Calculated properties

Crystal, Space group, System, Theory, Remark, Workfunction [eV], observed
NiAl(10-10) slab, R-3m, 4.7 Å thick film, DFT (PBEsol), -, 4.4, "NiAl (CsCl structure (B2), Pm-3m): work function 4.81 eV ((110) face, photoemission low-energy cutoff)"
Sc2VN3(10-10) slab, P-3m1, 5.3 Å thick film, DFT (PBE), -, 3.0, -
1T-TiSe2, P-3m1, "sheet, 3 layers", PBE+D3(BJ), -, 5.3, -
W2MoSi6, -, "film with its surfaces parallel to the (100) planes, film thickness ca. 12 Å, Miller indices {112} in the underlying tetragonal lattice, As substitution at the outermost Si positions", SCAN, -, 4.5, -
MnP-type NiGe(010) slab, -, 7.0 Å thick film, DFT (PBE), -, 4.5, -
FeCoPt2(110) slab, Pmmm, 4.4 Å thick film, DFT (PBE), -, 5.2, -
Fe5CoNi2, Cmm2, "(010) surface, 9.6 Å film", vdW-DF-cx, -, 4.7, -
CdI2-type FeI2, -, "isolated sheet, layer number N = 1", r²SCAN+rVV10, not the ground state, 5.0, -
TiNbB2(010) slab, Amm2, 8.2 Å thick film, DFT-LDA, -, 3.7, -
Ru2PtNi(010) slab, Cm, 4.0 Å thick film, DFT-LDA, -, 5.1, -
CoCu2, -, "film with its surfaces parallel to the (001) planes, ~11 Å thick", BLYP, -, 4.3, -
CoTi, Pm-3m, "(110) surface, 8.3 Å film", DFT (PBEsol), doubtful, 4.2, -
Pt2GeSi(010) slab, P21/m, 3.7 Å thick film, DFT (PBEsol), -, 4.9, -
tetrataenite (NiFe), -, "(110) surface plane, 3.5 Å thick film", RPBE, -, 4.1, -
TiCrC2(11-20) slab, R-3m, 5.9 Å thick film, DFT (PBE), doubtful, 4.2, -
bct In(001) slab, -, 4.6 Å thick film, DFT (PBE), -, 3.8, "In (I4/mmm): work function 4.09 eV (polycrystal, photoelectric effect)"